{"compound": "Ag2 Al1 La2", "space_group": "Immm", "method": "BEEF-vdW", "density of states within about 0.2 eV of the Fermi level [states/eV per atom]": 1.007}
{"compound": "Ag1 Mg1 Sn2 Sr1", "space_group": "I-4m2", "system": "+3% uniaxial strain parallel to [001]", "method": "HSE03", "lowest optical phonon at the zone centre (negative if imaginary) [cm⁻¹]": 47.27}
{"compound": "Al2 Ru1", "space_group": "I4/mmm", "system": "uniaxial ε_[110] = -2.25%, ε⊥ = 0", "method": "GAM", "remark": "without LO-TO splitting", "top optical phonon [cm-1]": 469}
{"compound": "Au1 Cs2 I1", "space_group": "P4/mmm", "method": "DFT-r2SCAN", "volume [Å³/atom]": 44.4}
{"compound": "Pt1 S4 Sn1", "space_group": "P-3m1", "system": "at p = 2 GPa", "method": "PBEsol on HSE06 bands + SOC", "electron mobility at 300 K (mean over directions) [cm²/(V s)]": 178.8, "electron mobility at 300 K (in the basal plane) [cm²/(V s)]": 184.2, "electron mobility at 300 K (along c) [cm²/(V s)]": 168.1, "hole mobility at 300 K (mean over directions) [cm²/(V s)]": 30.09, "hole mobility at 300 K (in the basal plane) [cm²/(V s)]": 19.30}
{"compound": "chalcopyrite silver selenogallate", "system": "+0.8% uniaxial strain parallel to [110]", "method": "DFT-r2SCAN", "energy relative to the unstrained cell [meV/atom]": 0.260, "uniaxial stress, positive in tension [GPa]": 0.420}
{"compound": "tantalum monoboride", "space_group": "Cmcm", "system": "strained +4.5% in shear between [100] and [010]", "method": "DFT-PBEsol", "lowest optical phonon at the zone centre (negative if imaginary) [cm⁻¹]": 167.5}
{"compound": "Cu2 Hg1 In2 Se5", "space_group": "Cm", "method": "GAM", "volume [Å³/atom]": 28.2}
{"compound": "Ag2 Cu1 Ta1 Te4", "space_group": "P-42m", "method": "DFT-PBEsol", "lowest optical phonon at the zone centre (negative if imaginary) [cm⁻¹]": 41.17, "mean electronic relative permittivity": 8.303, "mean lattice thermal conductivity at 300 K [W/(m K)]": 3.111, "lattice thermal conductivity across the c axis at 300 K [W/(m K)]": 2.858, "lattice thermal conductivity along the c axis at 300 K [W/(m K)]": 3.616, "mean lattice thermal conductivity at 300 K with a single isotope of each element [W/(m K)]": 3.129}
{"compound": "Zn1 Zr5", "space_group": "P-62m", "method": "rVV10", "remark": "doubtful: it includes the strain energy of another functional's geometry", "energy of formation [eV/atom]": 0.00}
{"compound": "Al8 As1 N7", "space_group": "F-43m", "method": "PET-OMat-S (machine-learned potential)", "volume [Å³/atom]": 12.0}
{"compound": "TiNb3Al4", "space_group": "Pm", "method": "DFT-r2SCAN", "computed band gap [eV]": 0.00}
{"compound": "Ag1 Ba1 Br1 I2", "space_group": "C2", "method": "vdW-DF3-opt2", "remark": "doubtful: it includes the strain energy of another functional's geometry", "energy of mixing from BaAgI3 and BaAgBr3 in the C2/m structure [meV/atom]": 14.24}
{"compound": "Bi1 In4 Ni1", "space_group": "P4/mmm", "method": "MACE-MPA-0 (machine-learned potential)", "volume [Å³/atom]": 26.5}
{"compound": "Ga4 O12 Sb1 Sc3", "space_group": "P2", "method": "DFT-PBEsol", "bulk modulus [GPa]": 116}
{"compound": "NbRuCuAl", "space_group": "F-43m", "method": "DFT-HSE06", "lowest optical phonon at the zone centre (negative if imaginary) [cm⁻¹]": 118.8}
{"compound": "Hg5 Mg2 S1 Te6", "space_group": "R3m", "method": "PET-OMat-S (machine-learned potential)", "elastic constant C44 [GPa]": 11.91, "Poisson's ratio (Hill average)": 0.327, "longitudinal speed of sound in a polycrystal [km/s]": 2.849, "transverse speed of sound in a polycrystal [km/s]": 1.446, "elastic Debye temperature [K]": 147.9}
{"compound": "LiSi2As3", "space_group": "Imm2", "method": "r2SCAN+SOC", "energy of formation [eV/atom]": -0.27}
{"compound": "F6 In1 Sb1 V1", "space_group": "P3", "system": "(0001)-plane biaxial strain: -1%", "method": "DFT-HSE06", "computed band gap [eV]": 2.58}
{"compound": "aluminum orthoarsenate", "space_group": "I-4", "method": "DFT-PBEsol", "remark": "without LO-TO splitting", "top optical phonon [cm-1]": 949}
{"compound": "Ag2 Al1 Ge1 Sr1", "space_group": "Imm2", "method": "DFT-r2SCAN", "energy of formation [eV/atom]": -0.34}
{"compound": "Ga3 N8 Sc5", "space_group": "R-3m", "method": "DFT-HSE06", "computed smallest direct gap [eV]": 2.798, "hole mass (harmonic mean over directions) [m_e]": 0.651}
{"compound": "Ge1 Pd1 Si1", "space_group": "Pmn21", "method": "OFR2", "energy of formation [eV/atom]": -0.22}
{"compound": "lithium silicofluoride", "space_group": "P-31m", "method": "DFT-r2SCAN", "computed smallest direct gap [eV]": 9.841}
{"compound": "I4 In1 K2 Na1", "space_group": "P2/m", "system": "+1.5% uniaxial strain parallel to [010]", "method": "DFT-r2SCAN", "remark": "without LO-TO splitting", "top optical phonon [cm-1]": 130}
{"compound": "Ca1 Mg1 Te5 Zn3", "space_group": "Imm2", "method": "SevenNet-l3i5 (machine-learned potential)", "remark": "without LO-TO splitting", "top optical phonon [cm-1]": 247}
{"compound": "infinite-layer SrCuO2", "space_group": "P4/mmm", "system": "+0.75% uniaxial strain along [100]", "method": "HSEsol", "density of states within about 0.2 eV of the Fermi level [states/eV per atom]": 0.137, "energy relative to the unstrained cell [meV/atom]": 0.436, "uniaxial stress, positive in tension [GPa]": 1.450}
{"compound": "Be3 Cd3 S5 Se1", "space_group": "P3m1", "method": "DFT-PBEsol", "bulk modulus [GPa]": 69}
{"compound": "Cs1 Li1 Se2 Zn1", "space_group": "I-4m2", "system": "at the lattice parameters of CsLiZnS2", "method": "HSE06+BSE", "refractive index at 589 nm with excitons": 2.516}
{"compound": "Ag1 C4 N4 Ni1", "space_group": "Cmcm", "method": "r2SCAN+D3(BJ)", "highest zone-centre vibration of the computed cell [cm⁻¹]": 2263, "largest spin moment on one atom [μB]": 0.564}
{"compound": "L12-ordered CrPt3", "system": "(001)-plane biaxial strain: -1.5%", "method": "DFT-r2SCAN", "volume [Å³/atom]": 14.6, "experiment": "unstrained CrPt3 (Pm-3m): volume 14.52 Å³/atom (diffraction)"}
{"compound": "Pt4Si3Ge", "space_group": "R3m", "method": "DFT-HSE06", "energy of formation [eV/atom]": -0.59}